{"compound": "tetragonal Cu3Pt2Fe2", "space_group": "I4/mmm", "system": "using the Fe2Pt2Ni3 cell parameters", "method": "DFT (PBEsol)", "theoretical E_g [eV]": 0.00}
{"compound": "ScAlN2", "space_group": "C2/m", "system": "-1% uniaxial strain along [001]", "method": "DFT (PBEsol)", "maximum first-shell bond length around nitrogen [angstrom]": 2.224, "average lateral strain [%]": 0.202}
{"compound": "h-boron nitride", "system": "uniaxial [11-20] strain of -2.4%, laterally clamped", "method": "GFN1-xTB (tight binding)", "elastic strain energy [meV per atom]": 14.57, "σ_uniaxial (tensile > 0) [GPa]": -21.66}
{"compound": "triclinic SnZrHf2O8", "space_group": "P1", "system": "uniaxial [001] strain of +2.4%, laterally clamped", "method": "r2SCAN meta-GGA", "theoretical E_g [eV]": 4.18}
{"compound": "tetragonal V3Ca2Sr2O10", "space_group": "I4/mmm", "method": "PBE+U", "unit cell dimension a [angstrom]": 3.942, "length of lattice vector c [angstrom]": 27.27}
{"compound": "orthorhombic ordered Ta0.75Nb0.25C", "space_group": "Cmmm", "system": "under biaxial strain of +3% in the (001) plane", "method": "DFT (PBEsol)", "unit cell dimension a [angstrom]": 6.473, "b lattice parameter [angstrom]": 9.142, "length of lattice vector c [angstrom]": 3.088, "calculated density [g/cc]": 12.43, "mean NN distance [angstrom]": 2.234, "minimum distance from Nb to its nearest neighbors [angstrom]": 2.247}
{"compound": "trigonal B3NP2", "space_group": "P3m1", "system": "uniaxially strained by -0.75% along [11-20]", "method": "DFT (PBEsol)", "conduction-band effective mass [m_0]": 0.41}
{"compound": "cubic RuHfSn2O6", "space_group": "Fm-3m", "method": "DFT (PBEsol)", "remark": "doubtful: the run may have ended in a false, metastable or unconverged electronic or spin state", "near-Fermi-level density of states (DOS, window half-width ≈ 0.2 eV) [states/eV per atom]": 0.570, "maximum site-projected spin moment [μB]": 0.000}
{"compound": "rhombohedral zinc tin arsenide", "space_group": "R3m", "method": "PBE+D3(BJ)", "near-Fermi-level density of states (DOS, window half-width ≈ 0.2 eV) [states/eV per atom]": 0.065, "energy relative to the P3m1 phase [meV per atom]": -15.90}
{"compound": "tetragonal Sn3TiO8", "space_group": "I-42m", "method": "GW (G₀W₀@PBE)", "theoretical E_g [eV]": 2.65}
{"compound": "trigonal PdNi2Co", "space_group": "P3m1", "system": "using the CoNi2Cu cell parameters", "method": "DFT (PBEsol)", "near-Fermi-level density of states (DOS, window half-width ≈ 0.2 eV) [states/eV per atom]": 1.275, "average Fermi velocity [10⁵ m/s]": 2.781, "near-E_F spin polarization [%]": -72.57, "maximum site-projected spin moment [μB]": 1.721, "ħω_p (directional average) [eV]": 6.556, "free-carrier plasma energy in the ab plane [eV]": 6.949}
{"compound": "CrAl2N3", "space_group": "Pmmn", "method": "DFT (PBE)", "remark": "not the ground state", "magnetic moment [μB/atom]": 0.47}
{"compound": "tetragonal In3SbP2", "space_group": "I-4m2", "system": "-1.5% biaxial strain in (110), no Poisson relaxation", "method": "PET-OMat-S (machine-learned potential)", "wavenumber of the lowest-lying optical phonon at the Brillouin zone centre (negative if imaginary) [cm^-1]": 40.90}
{"compound": "ilmenite-type manganese metagermanate", "system": "under 5 GPa", "method": "rigid-ion Morse (force field)", "V/N [A^3/atom]": 10.2, "lab value": "MnGeO3 (Pbca) at ambient pressure: volume 12.20 Å³/atom (diffraction)"}
{"compound": "monoclinic ordered WS1.5Se0.5", "space_group": "Cm", "method": "PBE+D3(BJ)", "remark": "doubtful", "conduction-band effective mass [m_0]": 0.50}
{"compound": "rhombohedral ordered AlAs0.5P0.5", "space_group": "R3m", "method": "PET-OMat-S (machine-learned potential)", "B_0 [GPa]": 74}